First-principles data

- Ga₂Co₂Ir₂MnHf (P4̄m2): PBEsol a 4.185 angstrom, cell length c 6.155 angstrom, density 13.48 g/cc, average nearest-neighbor distance 2.568 angstrom
- GaBN2 (P-4m2), -1% uniaxial strain along [110]: HSE06 a 2.805 angstrom, cell length c 4.218 angstrom, density 5.430 g/cc, average nearest-neighbor distance 1.700 angstrom, shortest N–X distance (X in the first shell) 1.636 angstrom, longest N–neighbour distance in the first coordination sphere 1.636 angstrom
- Al5PAs4 (R-3m), +3.6% uniaxial strain along [0001]: r²SCAN a 3.645 angstrom, cell length c 47.11 angstrom, density 4.278 g/cc, average nearest-neighbor distance 2.608 angstrom, shortest As–X distance (X in the first shell) 2.625 angstrom, longest As–neighbour distance in the first coordination sphere 2.667 angstrom
- PtHf₂Se₆ (R3̄): r²SCAN+D3(BJ) a 6.342 angstrom, cell length c 18.72 angstrom, density 7.838 g/cc, average nearest-neighbor distance 2.577 angstrom
- Zr₂SrBaO₆ (R3m), at 10 gigapascals: PBEsol a 5.772 angstrom, cell length c 14.14 angstrom, density 6.146 g/cc, relative change in volume ΔV/V0 -5.468 %
- SnGeTe₃ (P3̄1m): r²SCAN+rVV10 a 7.164 angstrom, cell length c 7.163 angstrom, density 5.989 g/cc, average nearest-neighbor distance 2.655 angstrom
- RuLaGe₂ (P2₁/m): PBEsol a 4.533 angstrom, lattice parameter b 4.338 angstrom, cell length c 8.459 angstrom, density 7.926 g/cc, average nearest-neighbor distance 2.572 angstrom, β (conventional cell) 104.0 degrees
- Y2SiCrO8 (I-4): r²SCAN a 4.954 angstrom, cell length c 11.12 angstrom, density 4.698 g/cc, average nearest-neighbor distance 1.776 angstrom, shortest Si–X distance (X in the first shell) 1.656 angstrom, longest Si–neighbour distance in the first coordination sphere 1.656 angstrom
- Tl₃Pu (Pm3̄m), +3% (111) biaxial strain: PBEsol a 4.751 angstrom, density 13.29 g/cc, average nearest-neighbor distance 3.306 angstrom, shortest Tl–X distance (X in the first shell) 3.306 angstrom, longest Tl–neighbour distance in the first coordination sphere 3.412 angstrom, strain component in the direction normal to (111) -1.835 %; vs observed: unstrained Tl3Pu (disordered Mg type, P63/mmc): density 12.4 g/cm³ (from X-ray cell)
- Ba₂SiO₄ (P2₁/m), -3.6% (100) biaxial strain: HSE06 a 6.039 angstrom, lattice parameter b 5.517 angstrom, cell length c 7.498 angstrom, density 5.006 g/cc, average nearest-neighbor distance 1.919 angstrom, shortest Si–X distance (X in the first shell) 1.628 angstrom; vs observed: unstrained Ba2SiO4 (Pnma): density 5.48 g/cm³ (Eu2+-activated phosphor)
- tetragonal WB: r²SCAN a 3.133 angstrom, cell length c 16.90 angstrom, density 15.59 g/cc, average nearest-neighbor distance 2.103 angstrom, shortest B–X distance (X in the first shell) 1.887 angstrom, longest B–neighbour distance in the first coordination sphere 1.887 angstrom; vs observed: a = 3.097, c = 16.957 Å (B_g (MoB type)), density 15.74 g/cm³ (δ, tetragonal)
- Sn₂HfTe₆ (C2/m), -0.5% uniaxial deformation along [001]: r²SCAN+D3(BJ) a 15.14 angstrom, lattice parameter b 3.993 angstrom, cell length c 9.865 angstrom, density 6.766 g/cc, average nearest-neighbor distance 2.899 angstrom, shortest Sn–X distance (X in the first shell) 2.919 angstrom
- Sn₃Hf₂S₄Se₆ (P3m1), +0.75% (0001) biaxial strain: r²SCAN+D3(BJ) a 3.763 angstrom, cell length c 30.36 angstrom, density 5.867 g/cc, average nearest-neighbor distance 2.638 angstrom, shortest Hf–X distance (X in the first shell) 2.567 angstrom, longest Hf–neighbour distance in the first coordination sphere 2.667 angstrom
- YLaCN₂O₂ (P3m1): HSE06 a 3.852 angstrom, cell length c 8.279 angstrom, density 4.681 g/cc, average nearest-neighbor distance 1.828 angstrom
- Li₂O (P4₂/mnm): PBEsol a 4.288 angstrom, cell length c 3.065 angstrom, density 1.761 g/cc, average nearest-neighbor distance 1.890 angstrom; vs observed: Li2O (CaF2 type, Fm-3m): density 2.013 g/cm³
- Ag7Al (Fmmm): r²SCAN a 5.788 angstrom, lattice parameter b 8.155 angstrom, cell length c 11.51 angstrom, density 9.558 g/cc, average nearest-neighbor distance 2.830 angstrom
- Ni₉MoAs₂ (P4/mmm), +1.2% (110) biaxial strain: r²SCAN a 3.559 angstrom, cell length c 10.95 angstrom, density 9.268 g/cc, average nearest-neighbor distance 2.488 angstrom, shortest Ni–X distance (X in the first shell) 2.488 angstrom, longest Ni–neighbour distance in the first coordination sphere 2.615 angstrom
- ZrPd2Cu (I4/mmm), -3% biaxial strain in the (110) plane: r²SCAN a 3.979 angstrom, cell length c 7.599 angstrom, density 10.16 g/cc, average nearest-neighbor distance 2.731 angstrom, shortest Zr–X distance (X in the first shell) 2.731 angstrom, longest Zr–neighbour distance in the first coordination sphere 2.893 angstrom
- W₂Si₃Ge (Amm2), +2.4% uniaxial deformation along [100]: r²SCAN a 4.695 angstrom, lattice parameter b 4.573 angstrom, cell length c 7.868 angstrom, density 10.31 g/cc, average nearest-neighbor distance 2.595 angstrom, shortest Ge–X distance (X in the first shell) 2.602 angstrom
- SnBaO₃ (R3̄), at 5 gigapascals: HSE06 a 5.628 angstrom, cell length c 16.86 angstrom, density 6.548 g/cc, average nearest-neighbor distance 2.148 angstrom, shortest Ba–X distance (X in the first shell) 2.520 angstrom, longest Ba–neighbour distance in the first coordination sphere 2.798 angstrom; vs observed: SnBaO3 (Pm-3m) at ambient pressure: density 7.24 g/cm³
- NiPt (R3̄m), FM state: PBEsol a 2.676 angstrom, cell length c 12.57 angstrom, density 16.21 g/cc, average nearest-neighbor distance 2.603 angstrom
- Ti₃PO₂ (P3̄m1): r²SCAN a 3.169 angstrom, cell length c 7.920 angstrom, density 4.981 g/cc, average nearest-neighbor distance 2.211 angstrom
- CoCeGeH (P4/nmm): r²SCAN a 3.970 angstrom, cell length c 7.426 angstrom, density 7.739 g/cc, average nearest-neighbor distance 2.364 angstrom, shortest Co–X distance (X in the first shell) 2.348 angstrom, longest Co–neighbour distance in the first coordination sphere 2.348 angstrom; vs observed: a = 4.04, c = 7.735 Å (diffraction)
- TlSnAgS₃ (Cmcm), -0.8% (001) biaxial strain: r²SCAN a 3.831 angstrom, lattice parameter b 14.02 angstrom, cell length c 10.62 angstrom, density 6.141 g/cc, average nearest-neighbor distance 2.528 angstrom, shortest Sn–X distance (X in the first shell) 2.603 angstrom
- AlGa₃Co₄ (R3̄m), at 6 gigapascals: r²SCAN a 3.977 angstrom, cell length c 19.48 angstrom, density 8.809 g/cc, average nearest-neighbor distance 2.425 angstrom, shortest Co–X distance (X in the first shell) 2.416 angstrom, longest Co–neighbour distance in the first coordination sphere 2.457 angstrom
- Mo4WAl (C2/m), +1% biaxial strain in the (001) plane: r²SCAN a 9.991 angstrom, lattice parameter b 3.177 angstrom, cell length c 6.278 angstrom, density 10.49 g/cc, average nearest-neighbor distance 2.692 angstrom, shortest Mo–X distance (X in the first shell) 2.665 angstrom
- HfBaAsPO₈ (Cm), +0.8% (100) biaxial strain: HSE06 a 8.594 angstrom, lattice parameter b 5.473 angstrom, cell length c 7.996 angstrom, density 4.859 g/cc, average nearest-neighbor distance 1.733 angstrom, shortest P–X distance (X in the first shell) 1.506 angstrom
- V₂TaSi₆ (C222), at 7.5 gigapascals: r²SCAN a 4.591 angstrom, lattice parameter b 7.884 angstrom, cell length c 6.338 angstrom, density 6.534 g/cc, average nearest-neighbor distance 2.461 angstrom, shortest Ta–X distance (X in the first shell) 2.557 angstrom
- WMnFeGa (P4222), at 5 GPa: r²SCAN a 5.817 angstrom, cell length c 5.804 angstrom, density 12.32 g/cc, average nearest-neighbor distance 2.507 angstrom, shortest Mn–X distance (X in the first shell) 2.491 angstrom, longest Mn–neighbour distance in the first coordination sphere 2.543 angstrom
- Ba₂GeSe₄ (P2₁/m), +2% (100) biaxial strain: r²SCAN a 6.966 angstrom, lattice parameter b 7.282 angstrom, cell length c 9.385 angstrom, density 4.911 g/cc, average nearest-neighbor distance 2.623 angstrom, shortest Ge–X distance (X in the first shell) 2.349 angstrom; vs observed: Ba2GeSe4 (P21/m): a = 6.996, b = 7.094, c = 9.174 Å (diffraction structure determination, on the paper's own axes)
- Ga₂Ag₂MgSr (P3̄m1): r²SCAN a 4.524 angstrom, cell length c 7.418 angstrom, density 5.899 g/cc, average nearest-neighbor distance 2.801 angstrom
- V2TiZr2N5 (R3m): r²SCAN a 3.092 angstrom, cell length c 36.98 angstrom, density 6.545 g/cc, average nearest-neighbor distance 2.144 angstrom, shortest V–X distance (X in the first shell) 2.111 angstrom, longest V–neighbour distance in the first coordination sphere 2.133 angstrom